Simulation summary

MnLiAgS$_2$ (space group No. 119); SevenNet-0 (machine-learned potential) (remark: not the ground state); formation energy -0.41 eV/atom
2H-tungsten diselenide (space group No. 194); rev-vdW-DF2; lowest optical phonon frequency at Γ (imaginary shown as negative) 21.88 cm^-1
AuLiSb (space group No. 129); PET-OMat-S (machine-learned potential); atomic volume 22.7 Å^3/atom
ordered AlAs$_{0.5}$Sb$_{0.5}$ (space group No. 123), at 2 GPa; DFT-PBEsol (remark: doubtful); mean Fermi speed 6.346 10⁵ m/s
CsCl-type RuZr, biaxial ε$_∥$ = -1.2%, (001) plane; DFT (LDA); atomic volume 16.3 Å^3/atom [lab value: unstrained RuZr (Pm-3m): volume 17.16 Å³/atom (diffraction)]
Sn4SSeTe2 (space group Pm); DFT-r2SCAN; shortest Te–neighbor distance in the first coordination shell 2.955 Å; distance from tellurium to the furthest atom in its first coordination sphere 3.538 Å
AuLi$_2$Ge (space group No. 216); PBE+D3(BJ) (remark: without LO-TO splitting); highest phonon wavenumber at q = 0 (without LO–TO splitting) 393 cm^-1
barium disulfide (BaS$_2$) (space group No. 15), shear strain of +6.75% between the [100] and [010] directions; DFT-PBE (remark: doubtful); average electron effective mass 0.47 m_e
GaB$_3$P$_4$ (space group No. 215); PET-MAD-S 1.6 (machine-learned potential); compression modulus 141 GPa
ordered PbS$_{0.5}$Se$_{0.5}$ (space group No. 166); DFT-r2SCAN; density 7.782 g/cm^3; mean nearest-neighbour (NN) spacing 3.019 Å; lattice constant a 4.296 Å; c-axis lattice parameter 21.04 Å; mean distance between the lead site and the 6 closest atoms 3.038 Å
CoPdSe$_2$ (space group No. 166), biaxial ε$_∥$ = +1.2%, (0001) plane; PET-OMat-S (machine-learned potential); strain energy per atom 1.610 meV/atom; average in-plane normal stress (+ tensile, − compressive) 1.168 GPa
GeSn$_8$C (space group No. 44); MACE-MPA-0 (machine-learned potential); Hill-averaged shear modulus G$_H$ 15.60 GPa; VRH-averaged elastic modulus E 42.61 GPa
ZnMgAsCl, two-dimensional structure; DFT-HSE06 (remark: doubtful); EA 3.60 eV
HgFeAl4S8 (space group F-43m); r2SCAN+rVV10; mean density of states in a window of roughly ±0.4 eV centred on E$_F$ 0.181 states/eV per atom; degree of spin polarisation around E$_F$ -99.96 %; maximum site-projected spin moment 3.422 μB
scandium(III) selenide (Sc$_2$Se$_3$), two-dimensional structure; DFT-PBE; IP 5.94 eV
VTiC$_2$ (space group No. 166); DFT-PBE; mean density of states in a window of roughly ±0.2 eV centred on E$_F$ 0.412 states/eV per atom; mean Fermi speed 4.153 10⁵ m/s